Simulation summary

[MACE-MPA-0 (machine-learned potential)] MgScNO in P4/mmm: average volume per atom = 10.8 Å^3/atom
[PBEsol] B4 magnesium selenide: average volume per atom = 26.1 Å^3/atom
[SCAN] BaCa₂Mg in Fm-3m: average volume per atom = 38.4 Å^3/atom
[SCAN] ScS (scandium monosulphide) in P6₃/mmc: average volume per atom = 18.0 Å^3/atom; vs experiment: ScS (Fm-3m): volume = 17.23 Å³/atom (diffraction)
[PBEsol] CdAlSbSe in R3m: average volume per atom = 28.5 Å^3/atom
[PBEsol] VMo2 in Cmcm: average volume per atom = 14.5 Å^3/atom
[r2SCAN] BaZrPb₂O₆ in P4mm: average volume per atom = 15.2 Å^3/atom
[PBEsol] D019 WCo₃, uniaxial strain ε = -1% along [0001]: average volume per atom = 11.1 Å^3/atom; vs experiment: unstrained WCo3 (P63/mmc): volume = 11.69 Å³/atom (diffraction)